Simulation summary

Q: What does optB86b-vdW give for TaW2MoSi8 (Cmmm)?
A: The formation energy is -0.37 eV per atom.

Q: What does PET-OMat-S (machine-learned potential) give for IrPt4 intermetallic (I4/m, no. 87)?
A: The lowest zone-center optical phonon frequency (negative if imaginary) is 92.31 cm^-1.

Q: What does PET-OMat-S+D3(BJ) (machine-learned potential) give for Mg4SiGeO8 (P3m1, no. 156)?
A: The lattice thermal conductivity (κ_xx + κ_yy + κ_zz)/3 at 300 K is 6.712 W m⁻¹ K⁻¹, the κ_L (⊥ c, 300 K) is 4.892 W m⁻¹ K⁻¹, the c-axis lattice thermal conductivity at 300 K is 10.35 W m⁻¹ K⁻¹ and the average κ_L at 300 K (isotopically pure) is 6.835 W m⁻¹ K⁻¹.

Task: estimate the GGA-PBEsol result for cesium thallium titanium fluoride (CsTlTiF6) (P312, no. 149).
Answer: bulk elastic modulus 17 GPa

Q: What does PET-MAD-S 1.6 (machine-learned potential) give for InSc2Zr intermetallic (P4/mmm, no. 123)?
A: The lowest zone-center optical phonon frequency (negative if imaginary) is 99.77 cm^-1.

Task: estimate the GFN1-xTB (tight binding) result for SnGe5C2 (Cmm2) (at 8 GPa) (remark: doubtful: it relaxed to a cell whose proportions differ from the given one's by over 8%; without LO-TO splitting).
Answer: ω_max(Γ) 658 cm^-1

Task: estimate the GGA-PBEsol result for MgLa2SiO6 (R-3, no. 148).
Answer: calculated band gap 4.00 eV

In the lab, unstrained CuGaS2 (chalcopyrite, I-42d) shows a highest zone-centre phonon of 372 cm⁻¹ (Raman spectroscopy).
Q: What does r²SCAN give for chalcopyrite CuGaS2 (I-42d) (+1.5% biaxial strain in the (001) plane, other dimensions held) (remark: without LO-TO splitting)?
A: The ω_max(Γ) is 345 cm^-1.